First-principles data

Cs2BaPbV2O8 (P21, No. 4), temperature: 300 / Boltzmann equation in r²SCAN / r2SCAN BTE mode-averaged phonon linewidth normalized by frequency at 300 K: 12.96 %
Cs7Tl6In5 (R3c) / r²SCAN+rVV10 / G: 5 GPa / Young's modulus (Y): 14 GPa
FeCo3 (Pm-3m) / r2SCAN / crystal density: 8.73 g/cm3 / energy above the convex hull of competing phases: 97 meV/atom / cohesion energy: 4.72 eV/atom / density of states at the Fermi energy: 0.54 per eV per atom
Cs2Rb2TiO4 (P-1, No. 2) / r2SCAN / mean atomic volume: 24 Å³ per atom
InSnAsSe (P3m1) / r²SCAN+rVV10 / calculated Kane energy E_P of the lowest direct interband transition: 2.19 eV
Mn3Ta6O11 (P-3m1, No. 164) / r²SCAN+U (remark: the magnetic order is undecided) / net spin moment: 0.0 Bohr magnetons per atom
PbBi6O12 (P-1, No. 2) / r2SCAN / bulk modulus K: 73 GPa
ZnTiTeO6 (P42nm, No. 102), temperature: 300 / Boltzmann equation in PET-MAD, on a structure that the potential relaxed and DFT didn't / phonon mean free path at 50% cumulative lattice thermal conductivity at 300 K (BTE, machine-learning potential): 41.0 nm / lattice thermal conductivity along the a axis at 300 K from the Boltzmann transport equation with a machine learning interatomic potential: 7.95 W m⁻¹ K⁻¹ / BTE-calculated LTC along the b axis at 300 K using a machine-learning force field (MLFF): 7.95 W m⁻¹ K⁻¹ / lattice thermal conductivity along [001] at 300 K obtained by solving the BTE with MLIP force constants: 7.83 W m⁻¹ K⁻¹
K2SnTe5 (I4/mcm, No. 140) / HSE06 / calculated lowest direct bandgap: 1.13 eV / calculated electronic band gap E_g with SOC included: 1.04 eV
PbBiMnO4 (P21, No. 4) / r²SCAN+U / mean atomic volume: 16 Å³ per atom
SiB2O5 (Pbam, No. 55) / r2SCAN / G: 190 GPa / Young's modulus (Y): 463 GPa
delafossite CuAlO2 (R-3m) / first-order quasi-harmonic phonons in HSE06 (with r²SCAN's k-mesh correction) / quasi-harmonic atomic volume at 300 K (HSE06): 10.08 Å³ per atom / HSE06 share of the thermal expansion from γ > 0 modes offset by γ < 0 modes at 300 K: 0.00 %; vs experiment: volume = 10.04 Å³/atom (diffraction)